Calculated properties

DFT (PBEsol) predicts that NaAg2Br2I (space group P3m1, #156) has a volume of 25.5 Å³/atom.
Experiment gives unstrained AlAs (F-43m) a volume of 22.67 Å³/atom (diffraction). DFT (PBE) predicts that zinc blende AlAs (space group F-43m, #216) (+0.5% (001) biaxial strain) has a volume of 23.7 Å³/atom.
rev-vdW-DF2 predicts that Mg2CdZnO4 (space group P4mm, #99) has a volume of 11.9 Å³/atom.
CHGNet 0.3.0+D3(BJ) (machine-learned potential) gives MgAgP (space group Pnma, #62) (+3% (001) biaxial strain) a volume of 17.5 Å³/atom.
PW91 gives PtCu (space group Cmmm, #65) a volume of 14.2 Å³/atom.
DFT (PBE) gives Ru4GeSi3 (space group Pm, #6) a volume of 14.0 Å³/atom.
PET-MAD-S 1.6 (machine-learned potential) predicts that Hf2TaNbC4 (space group Imma, #74) (ordered Imma structure with 62% unlike-atom pairs) has a volume of 11.7 Å³/atom.
DFT (PBEsol) predicts that WMo3 (space group C2/m, #12) (R-3m ordering) has a volume of 15.4 Å³/atom.